Within HSE06@PBE, monoclinic Ge₄N₄OS in Cm, #8 (ε = +2% along [010], all other strain components zero) is found to have a theoretical smallest direct gap of 3.998 eV.
Within r2SCAN, monoclinic zinc metavanadate (ZnV₂O₆) in C2/m, #12 (+1.6% (100) biaxial strain) (remark: doubtful: this method may have relaxed the cell to another structure than the given one) is found to have a theoretical smallest direct gap of 2.800 eV.
monoclinic hafnium zirconium vanadium nitride (Hf₂Zr₃VN₆) in C2, #5 (uniaxial [010] strain of +1.5%) was studied in MACE-MPA-0 (machine-learned potential), where its energy relative to the unstrained cell equals 2.383 meV/atom and its uniaxial stress, positive in tension equals 4.361 GPa.
Within PBEsol, trigonal sodium lithium niobium selenide (NaLiNbSe₂) in P3m1, #156 (remark: doubtful: it includes the strain energy of another functional's geometry) is found to have a formation energy of -0.71 eV per atom.
Mo7CrN8 in P3m1 (+2.4% biaxial strain in the (0001) plane) was studied in PBEsol, where its lattice constant a equals 5.788 Å, its lattice constant c equals 5.480 Å, its density equals 8.727 g/cm³, its mean distance to the nearest neighbour equals 2.108 Å, its shortest distance from Cr to its first shell of neighbours equals 2.046 Å and its longest distance from Cr to its first shell of neighbours equals 2.192 Å.
Within HSE06@PBE, a nanosheet of Sb₂Se₂Te is found to have a theoretical band gap of 1.23 eV.
wurtzite GaAs in P63mc was studied in r²SCAN+D3(BJ)-ATM, where its volume equals 22.5 Å³ per atom. Experimentally, GaAs (F-43m) has a volume of 22.59 Å³/atom (diffraction).
orthorhombic ordered Cd₀.₅Hg₀.₅Se₀.₅Te₀.₅ in Pmm2, #25 was studied in Stillinger-Weber (force field), where its bulk modulus equals 47 GPa.
Within GW (G0W0@PBE), orthorhombic B₄PAs₂Sb in Pmm2, #25 is found to have a theoretical band gap of 1.19 eV.
Within LDA, tetragonal yttrium scandium gallium nitride (YSc₂GaN₄) in I4/mmm, #139 is found to have a hole mass (harmonic mean over directions) of 0.396 m_e.
NaLuS2 in R-3m (+2.4% shear strain between [1-100] and [11-20]) was studied in PBE (remark: without LO-TO splitting), where its highest zone-center phonon frequency equals 278 cm⁻¹.
Within PBEsol, orthorhombic ordered TiSi₀.₅Ge₀.₅ in Pmmm, #47 (at 20 GPa) is found to have a theoretical band gap of 0.00 eV.
Within PBE, tetragonal ordered W₀.₅Mo₀.₅O₃ in P4/n, #85 (+1% (001) biaxial strain) is found to have a volume of 14.4 Å³ per atom.
NbTiSiGe in Pmmm was studied in PET-OMAD-S (machine-learned potential), where its formation energy equals -0.45 eV per atom.
Within PBE, rhombohedral lithium cobalt iron germanide (LiCo₃Fe₃Ge₄) in R3m, #160 (+1% biaxial strain parallel to (112̄0), zero out-of-plane strain) is found to have a mean distance to the nearest neighbour of 2.435 Å, a shortest distance from Ge to its first shell of neighbours of 2.405 Å and a longest distance from Ge to its first shell of neighbours of 2.586 Å.
Within SCAN, hexagonal ordered NiAs₀.₅Sb₀.₅ in P6̄m2, #187 (at 2 GPa) is found to have a volume of 15.1 Å³ per atom.
CuAu-ordered GaAlN2 in P-4m2 (+3% shear strain between [110] and [001]) was studied in GW (G0W0@PBE), where its theoretical smallest direct gap equals 4.000 eV.
rhombohedral CsKH₆PbO₆ in R3, #146 was studied in PBE, where its formation energy equals -1.15 eV per atom.
A nanosheet of aluminium monoselenide (AlSe) (ε = +1.5% along the shortest lattice translation, zero transverse strain) was studied in r2SCAN, where its hole mass (harmonic mean over directions) equals 0.729 m_e, its energy relative to the unstrained cell equals 1.469 meV/atom and its uniaxial stress, positive in tension equals 0.675 N/m.
Within PBEsol, beta1-NiZn in P4/mmm (+1.5% uniaxial strain along [100]) is found to have a density of states within about 0.2 eV of the Fermi level of 0.304 states/eV per atom, an energy relative to the unstrained cell of 0.811 meV/atom and a uniaxial stress, positive in tension of 1.620 GPa.
Within PBEsol, Ti2Mo2CN in I-4m2 (at 12 GPa) is found to have a volume of 11.7 Å³ per atom.
WO3 in Pm-3m (-1% uniaxial strain along [110]) was studied in PET-OMAD-S (machine-learned potential), where its energy relative to the unstrained cell equals 0.961 meV/atom and its uniaxial stress, positive in tension equals -2.206 GPa.
Within PBEsol, trigonal Ta₃Nb₃CN₂ in P3m1, #156 (-1.5% (0001) biaxial strain) is found to have a density of states within about 0.2 eV of the Fermi level of 0.388 states/eV per atom, an energy relative to the unstrained cell of 8.976 meV/atom and a mean in-plane stress, positive in tension of -7.052 GPa.
Within PBEsol, tetragonal CuVOTe in P4/nmm, #129 (+0.5% (001) biaxial strain) is found to have a strain normal to the (001) plane of -0.358 %.
Within PET-OMAD-S (machine-learned potential), orthorhombic ordered Sn₀.₃₇₅Ge₀.₃₇₅Si₀.₂₅ in Pmm2, #25 (uniaxial [010] strain of -1%) is found to have an energy relative to the unstrained cell of 0.628 meV/atom and a uniaxial stress, positive in tension of -0.774 GPa.
Within MACE-MPA-0 (machine-learned potential), tetragonal strontium ruthenium tin oxide (Sr₂RuSnO₆) in I4/m, #87 (+1% (100) biaxial strain) (remark: not the ground state) is found to have a volume of 13.4 Å³ per atom.
hexagonal Y-Pd-Al compound YPdAl in P6̄2m, #189 (using the YNiAl cell parameters) was studied in PBE, where its density of states within about 0.2 eV of the Fermi level equals 0.649 states/eV per atom.
Within HSE06, hexagonal AlB₅N₆ in P6̄2m, #189 (+4.5% (0001) biaxial strain) is found to have a theoretical smallest direct gap of 4.358 eV.
Within Tersoff (force field), orthorhombic ordered Si₀.₅Ge₀.₅ in Amm2, #38 (+1.2% (100) biaxial strain) is found to have a volume of 21.7 Å³ per atom.
hexagonal WTiSe₂Te₂ in P6̄m2, #187 (+0.5% (0001) biaxial strain) was studied in rev-vdW-DF2 (remark: doubtful: the average over energy may be far from the value at the Fermi level itself, and can even change the other way), where its density of states within about 0.2 eV of the Fermi level equals 0.522 states/eV per atom.
Within PET-MAD-S 1.6 (machine-learned potential), trigonal Li-Cu-Sn compound LiCu₃Sn₂ in P3̄m1, #164 is found to have a formation energy of 0.07 eV per atom.
Within PBEsol, monoclinic Au-Cu-Sn compound AuCu₃Sn₄ in P2/m, #10 (+0.5% (001) biaxial strain) is found to have a theoretical band gap of 0.00 eV.